Q: What does PET-OMAD-S (machine-learned potential) give for PtRhNiAl3 [P4mm]?
A: The energy relative to the I4/mmm ordering is 8.661 meV/atom.

In the lab, SiS2 (I-42d) shows a volume of 21.34 Å³/atom (diffraction).
Task: estimate the rev-vdW-DF2 result for CdI2-type SiS2 [P-3m1].
Answer: volume 18 A^3/atom